DFT results

Experimentally, ZnS (zincblende, F-43m) at ambient pressure has a hole mass of 0.59 m_e (300 K). According to revPBE+D3(BJ), zinc-blende ZnS in F-43m (at 7.5 GPa) has a hole effective mass m_h* harmonically averaged over directions of 0.380 m₀.
As measured, InCuSe2 (I-42d) has a = 5.78 Å (experimental value quoted from Parkes et al.) and a density of 5.89 g/cm³ (chalcopyrite). According to DFT (PBEsol), α-InCuSe2 has a length of lattice vector a of 5.767 Å, a lattice parameter c of 11.61 Å, a calculated density of 5.786 g/cm³ and a mean NN distance of 2.452 Å.
According to DFT (PBEsol), SiSn in Imm2 has a Debye temperature Θ_D from the average sound velocity of 275.8 K.
As measured, SrO (Fm-3m) has a shear modulus of 59 GPa (rocksalt), a Young's modulus of 143 GPa (cubic, polycrystal, 293 K, isotropic average from single-crystal data), a C11 of 173 GPa (NaCl type, single crystal, 298 K) and a C12 of 46 GPa (rocksalt). According to DFT (PBEsol), rock-salt SrO has a hole effective mass m_h* harmonically averaged over directions of 0.805 m₀, an isotropic shear modulus μ (Hill approximation) of 59.46 GPa, an E_VRH of 147.3 GPa, a C11 of 185.5 GPa and a C12 of 47.95 GPa.